We ran PET-OMat-S (machine-learned potential) on orthorhombic Au4PbSiP2Sb2 (Amm2, #38) and found that its mean atomic volume is 24.4 Å^3/atom.
In the lab, unstrained InAs (F-43m) shows a volume of 27.79 Å³/atom (diffraction). We ran MACE-MPA-0 (machine-learned potential) on zinc-blende InAs (F-43m) (-1.5% biaxial strain in the (001) plane) and found that its mean atomic volume is 29.4 Å^3/atom.